At the SevenNet-l3i5 (machine-learned potential) level, Mo3Fe5 in Im-3m (+2.4% biaxial strain in the (111) plane) shows a volume of 13.0 Å³/atom.
According to EAM (force field), W3Mo in R-3m (+3.6% biaxial strain in the (11-20) plane) has an energy relative to the unstrained cell of 60.29 meV/atom and a mean in-plane stress, positive in tension of 15.71 GPa.
According to GGA-PBEsol, SiO2 in Fd-3m (+3.6% uniaxial strain along [001]) has an energy relative to the unstrained cell of 5.703 meV/atom and a uniaxial stress, positive in tension of 3.173 GPa.
According to LDA, WS3 in I4/mcm (at 3 GPa) has a volume of 20.1 Å³/atom.
According to LDA, ordered Sn0.1Ge0.9 in Imm2 has a density of states within about 0.2 eV of the Fermi level of 0.029 states/eV per atom.
At the GGA-PBE level, ZnCdSn2O4 in P4/mmm shows a volume of 14.5 Å³/atom.
According to MACE-MPA-0 (machine-learned potential), BaSrZr2O6 in Pmm2 has a volume of 15.1 Å³/atom.
According to GGA-PBEsol, ordered W0.5Mo0.5N in R3 (-1.2% biaxial strain in the (11-20) plane) has a density of states within about 0.4 eV of the Fermi level of 0.436 states/eV per atom, an energy relative to the unstrained cell of 7.106 meV/atom and a mean in-plane stress, positive in tension of -9.648 GPa.
At the LAK level, HfTi3O8 in Pmmm (remark: doubtful: it includes the strain energy of another functional's geometry) shows an energy of formation of -3.50 eV/atom.
According to SevenNet-l3i5 (machine-learned potential), CrN in P63/mmc has an energy of formation of -0.58 eV/atom. Measurements on CrN (Fm-3m) find a formation enthalpy of -120 kJ/mol.
According to vdW-DF-C09, an atomically thin sheet of ZrSSe (+0.8% biaxial strain in its plane) has a hole mass (harmonic mean over directions) of 0.200 m_e, an energy relative to the unstrained cell of 1.460 meV/atom and a mean in-plane stress, positive in tension of 0.722 N/m.
At the optB88-vdW level, tetragonal PbTiO3 in P4mm (+1% biaxial strain in the (110) plane) shows a calculated smallest direct gap of 2.428 eV.
According to PET-MAD-S 1.6 (machine-learned potential), cubic HgTe in F-43m has a volume of 35.6 Å³/atom. In the lab, it shows a volume of 34.01 Å³/atom (diffraction).
At the r²SCAN level, TiSiO4 in P21 shows a density of 1.888 g/cm³, a mean distance to the nearest neighbour of 1.649 Å, a lattice constant a of 5.588 Å, a lattice constant b of 9.105 Å, a lattice constant c of 5.588 Å and a β of the conventional cell of 120.0 °.
According to Tersoff (force field), 4H-Ge in P63/mmc (+3% biaxial strain in the (0001) plane) has an energy relative to the unstrained cell of 21.97 meV/atom and a mean in-plane stress, positive in tension of 4.915 GPa.
According to r²SCAN, VTiGe2Si2 in F222 has a density of states within about 0.2 eV of the Fermi level of 0.340 states/eV per atom.
According to GGA-PBE, D03 GaFe3 has a net moment of 1.54 μB/atom.
At the MACE-MPA-0 (machine-learned potential) level, ordered Ga0.875Al0.125P in P3m1 shows a volume of 21.0 Å³/atom.
At the PBE+D3(BJ) level, HfSe2 in Pca21 shows a shear modulus (Hill average) of 37.53 GPa, a Young's modulus (Hill average) of 97.70 GPa and an energy relative to the P21/c structure of 38.68 meV/atom.
At the MACE-MPA-0 (machine-learned potential) level, NiTiSi4 in Amm2 shows an energy of formation of -0.26 eV/atom.
At the GGA-PBEsol level, NbHfO4 in P21 shows a mean distance from the Nb site to its 7 nearest neighbours of 2.102 Å.
According to GGA-PBE, NiAs2 in C2/c (+3% uniaxial strain along [001], other dimensions held) has a lowest optical phonon at the zone centre (negative if imaginary) of -73.91 cm⁻¹.
According to GGA-PBE, GeP2Se4 in I-4m2 has an energy of formation of 0.09 eV/atom.
According to optB88-vdW, Sn3GeSi2N8 in Pm (+0.75% uniaxial strain along [010]) (remark: doubtful) has a hole mass (harmonic mean over directions) of 1.663 m_e.